Formula & Symmetry & Case & Functional & Remark & Result & observed \\
\hline
tetragonal Sn₃HfSe₈ & P4̄m2 & at 2 GPa & PBE+D3(BJ) & doubtful: the average over energy may be far from the value at the Fermi level itself, and can even change the other way & density of states within about 0.4 eV of the Fermi energy 0.244 states/eV per atom & - \\
rhombohedral Cu₃Pt₂ & R3̄m & +1% biaxial strain in the (11-20) plane & GGA-PBE & - & atomic volume 14 Å³ per atom & - \\
hexagonal zirconium nitride & P6₃/mmc & +1% uniaxial strain along [0001], other dimensions held & rev-vdW-DF2 & doubtful & avg. Fermi velocity vF 4.637 10⁵ m/s & - \\
half-Heusler FeTaSb & F4̄3m & +1% biaxial strain in the (001) plane, other dimensions held & GW (G₀W₀@PBE) & - & theoretical lowest direct bandgap 1.010 eV & - \\
Ga2TeS & Ima2 & - & TPSS & doubtful: it includes the strain energy of another functional's geometry & ΔHf -0.3 eV per atom & - \\
monoclinic ordered Ga₀.₅Al₀.₅N & Pm & -2.4% biaxial strain in the (010) plane & PET-MAD-S 1.6 (machine-learned potential) & - & atomic volume 11 Å³ per atom & - \\
fluorite-type CuAl₂ & Fm3̄m & - & GGA-PBE & - & density of states within about 0.2 eV of the Fermi energy 0.281 states/eV per atom; avg. Fermi velocity vF 11.44 10⁵ m/s; Voigt–Reuss–Hill shear modulus 53.69 GPa; isotropic Young's modulus in the Voigt–Reuss–Hill (VRH) scheme 135.5 GPa; single-crystal elastic constant C11 153.5 GPa; single-crystal elastic constant C12 65.38 GPa & CuAl2 (I4/mcm): shear modulus 41.4 GPa (4.2 K, ultrasonic pulse-echo), Young's modulus 110 GPa \\
monoclinic ordered InGa₀.₅Al₀.₅O₃ & Cm & +2.25% uniaxial strain along [010] & DFT-LDA & - & atomic volume 11 Å³ per atom & - \\
Ni2Cu & Fm-3m & at 20 GPa & optB88-vdW & - & atomic volume 12 Å³ per atom & - \\
orthorhombic ordered Mg₀.₂₅Cd₀.₂₅Zn₀.₅O & Amm2 & +2% uniaxial strain along [100] & PBE0@PBE & - & theoretical bandgap 3.0 eV & - \\
rhombohedral Al₂Cu₃Ru₃ & R3̄m & on the lattice of Ag3Cu3Al2 & GGA-PBEsol & - & average nearest-neighbor distance ⟨dNN⟩ 2.556 Å; average distance from the Ru site to its 14 nearest neighbors 2.811 Å & - \\
orthorhombic ordered PbHf₀.₅Ti₀.₅O₃ & Pmm2 & - & MS2 & doubtful & mh* (harmonic average over directions) 0.534 m_0 & - \\
orthorhombic ordered Ge₀.₅Si₀.₅O₂ & Cmmm & - & PBEsol+U & - & atomic volume 9 Å³ per atom & - \\
rhombohedral Cu₄Ni & R3̄m & - & EAM (force field) & - & single-crystal elastic constant C44 48.44 GPa; Poisson's ratio (Voigt–Reuss–Hill average) 0.313; polycrystalline longitudinal sound velocity 4.869 km/s; transverse sound velocity vt of the polycrystalline aggregate 2.538 km/s; Debye temperature from elastic constants 373.1 K & - \\
trigonal Al₂GaAsSb₂ & P3m1 & - & DFT-LDA & - & theoretical bandgap 0.0 eV & - \\
cubic cesium lead fluoride & Pm3̄m & +0.5% uniaxial strain along [111] & GGA-PBE & - & strain energy per atom 0.017 meV atom⁻¹; uniaxial normal stress (compression negative) 0.153 GPa & - \\